DFT results

BEEF-vdW run on ordered Hf₀.₅Ti₀.₅Se₂ (Cm) finished: density of states within about 0.4 eV of the Fermi level = 0.254 states/eV per atom
DFT (PBEsol) run on VMnAl2 (P4/mmm), -3% biaxial strain in the (001) plane finished: volume = 13.1 Å³ per atom
MGGAC run on rhombohedral S (R-3), +2.25% biaxial strain in the (0001) plane, other dimensions held (remark: doubtful) finished: hole mass (harmonic mean over directions) = 2.988 m_e
WC run on Sc₃BiO (Pm3̄m), constrained to the Sc₃InO lattice finished: density of states within about 0.2 eV of the Fermi level = 1.122 states/eV per atom
SevenNet-l3i5 (machine-learned potential) run on Ta₂AuNiCu₂In₂ (P4̄m2) (remark: doubtful: it relaxed to a cell whose proportions differ from the given one's by over 8%) finished: bulk modulus = 157 GPa
PET-OMat-S (machine-learned potential) run on KAg₂PS₄ (I4̄2m) finished: volume = 23.4 Å³ per atom [measured: volume 22.56 Å³/atom (diffraction)]
DFT (r2SCAN) run on Pb6STe5 (C2/m), -1% biaxial strain in the (010) plane finished: lattice constant a = 23.41 Å, lattice constant b = 4.590 Å, lattice constant c = 7.810 Å, density = 8.031 g/cm³, mean distance to the nearest neighbour = 3.144 Å, shortest distance from S to its first shell of neighbours = 3.018 Å
r2SCAN+SOC run on YRu₃B₂ (P6/mmm) finished: density of states within about 0.2 eV of the Fermi level = 0.603 states/eV per atom
DFT (r2SCAN) run on TiNb₃W₃Al (R3) finished: lattice constant a = 7.219 Å, lattice constant c = 8.837 Å, density = 11.31 g/cm³, mean distance to the nearest neighbour = 2.616 Å, shortest distance from Ti to its first shell of neighbours = 2.844 Å, longest distance from Ti to its first shell of neighbours = 2.857 Å
DFT (r2SCAN) run on Ge₂CuS₃ (P3̄m1) finished: density = 4.903 g/cm³, mean distance to the nearest neighbour = 2.561 Å, lattice constant a = 3.658 Å, lattice constant c = 8.914 Å, mean distance from the Cu site to its 6 nearest neighbours = 2.514 Å
DFT (PBEsol) run on TiNbSe4 (C2/m) (remark: doubtful: the average over energy may be far from the value at the Fermi level itself, and can even change the other way) finished: density of states within about 0.4 eV of the Fermi level = 0.476 states/eV per atom
PET-MAD-S 1.6 (machine-learned potential) run on RaSiCl₆ (R3̄) finished: formation energy = -1.83 eV per atom
vdW-DF3-opt1 run on Bi₂WO₆ (Aea2), (100)-plane biaxial strain: +2% finished: computed smallest direct gap = 2.596 eV
DFT (r2SCAN) run on Ir₃Co₄Rh (P4mm), under an applied pressure of 6 GPa finished: lattice constant a = 2.692 Å, lattice constant c = 13.66 Å, density = 15.35 g/cm³, mean distance to the nearest neighbour = 2.521 Å, shortest distance from Ir to its first shell of neighbours = 2.574 Å, longest distance from Ir to its first shell of neighbours = 2.692 Å
DFT (r2SCAN) run on Ti₄Al (I4/mmm) finished: volume = 17.0 Å³ per atom
PET-OMat-S (machine-learned potential) run on CsNa₂BiSe₄ (I4̄2m) finished: elastic constant C44 = 5.61 GPa, Poisson's ratio (Hill average) = 0.317, longitudinal speed of sound in a polycrystal = 2.438 km/s, transverse speed of sound in a polycrystal = 1.262 km/s, elastic Debye temperature = 127.2 K
DFT (PBEsol) run on Ba₂AuN (Cmcm) finished: volume = 26.0 Å³ per atom
SCAN0 run on C₄H₁₀N₄O₂ (P2₁/c), [010], [001] shear strain component = +3.6% finished: computed band gap = 6.79 eV
DFT (PBEsol) run on Mg₂GdAg (I4/mmm), under an applied pressure of 4.5 GPa finished: change in volume = -7.088 %
DFT-LDA run on LaGe₂BiO₆ (R3̄m) (remark: doubtful) finished: hole mass (harmonic mean over directions) = 2.130 m_e
M05-2X run on MgZrO3 (Amm2) finished: onset of strong absorption (10 per μm) = 8.013 eV, reflectance at 589 nm = 7.472 %, refractive index at 589 nm = 1.752, extinction coefficient at 589 nm = 0.000, refractive index at 193 nm = 1.969, extinction coefficient at 193 nm = 0.000
WC run on Sc3Co2Ga (P4/mmm), spins ferromagnetic finished: density of states within about 0.4 eV of the Fermi level = 0.558 states/eV per atom, spin polarisation near the Fermi level = 12.19 %, largest spin moment on one atom = 0.516 μB
MS0 run on Li2MnCl4 (I-42m), spins up-up-down finished: net magnetic moment = 0.24 μB per atom
HSE06+D3(BJ) run on C₃H₁₂AlN (R3m) finished: mean electron effective mass = 1.70 electron masses